- Ta2O5 [Cmmm, #65]: CHGNet 0.3.0 (machine-learned potential) cell volume per atom 14.1 Å³/atom [measured: Ta2O5 (Pmmm): volume = 12.73 Å³/atom (diffraction)]
- wurtzite HgTe: PET-MAD-S 1.6 (machine-learned potential) cell volume per atom 35.6 Å³/atom [measured: HgTe (F-43m): volume = 33.85 Å³/atom (diffraction)]
- Al2GaF9 [P-3m1, #164]: SevenNet-0 (machine-learned potential) cell volume per atom 12.7 Å³/atom
- CoNiSi4 [P4/mmm, #123]: GFN1-xTB (tight binding) cell volume per atom 14.2 Å³/atom
- Cd3SeTe2 [I-4m2, #119]: PBEsol cell volume per atom 31.8 Å³/atom
- Cu3Au-type Pt3Mn: PBE cell volume per atom 15.1 Å³/atom [measured: volume = 14.80 Å³/atom (diffraction)]
- ordered Cd0.25Hg0.5Zn0.25S [Amm2, #38]: PBEsol cell volume per atom 23.6 Å³/atom
- rhombohedral ZnIn2S4 [R3m, #160]: MACE-MPA-0+D3(BJ) (machine-learned potential) cell volume per atom 22.7 Å³/atom [measured: volume = 22.65 Å³/atom (diffraction)]
- hcp Mg [P63/mmc]: EAM (force field) cell volume per atom 22.8 Å³/atom [measured: volume = 23.24 Å³/atom (diffraction)]
- MnFe [P4/mmm]: PET-OMat-S (machine-learned potential) cell volume per atom 11.1 Å³/atom
- LiVO2 [R-3m]: PBEsol cell volume per atom 8.2 Å³/atom
- Sn2Si5C [P-42m, #111]: GFN1-xTB (tight binding) cell volume per atom 20.6 Å³/atom
- MgO [Fm-3m]: PET-OMat-S+D3(BJ) (machine-learned potential) cell volume per atom 9.3 Å³/atom [measured: volume = 9.34 Å³/atom (diffraction)]
- claudetite (As2O3) [P21/c, #14]: PBE+D3(BJ) cell volume per atom 15.8 Å³/atom [measured: volume = 16.56 Å³/atom (diffraction)]
- BaPbHfZrO6 [Pmmm, #47]: MACE-MPA-0 (machine-learned potential) cell volume per atom 14.9 Å³/atom
- SnSiGe2 [P-4m2]: GFN1-xTB (tight binding) cell volume per atom 25.2 Å³/atom
- Ba2LaTaO6 [C2/m, #12]: SevenNet-0 (machine-learned potential) cell volume per atom 16.6 Å³/atom
- CsTlSnCl6 [F-43m, #216]: r2SCAN cell volume per atom 29.9 Å³/atom
- ordered Si0.5Ge0.5 [Pm, #6]: GFN1-xTB (tight binding) cell volume per atom 23.1 Å³/atom
- MgCd5O6 [Cm, #8]: SevenNet-0 (machine-learned potential) cell volume per atom 16.2 Å³/atom
- BaTaO3 [R-3m, #166]: PBEsol cell volume per atom 13.6 Å³/atom
- ordered In0.75Ga0.25Se0.5S0.5 [P3m1, #156]: PBE+D3(BJ) cell volume per atom 26.8 Å³/atom
- zincblende Sn0.5Ge0.5: PW91 cell volume per atom 29.8 Å³/atom
- Ba2ScGaO4F2 [I4/mmm]: PBEsol cell volume per atom 13.7 Å³/atom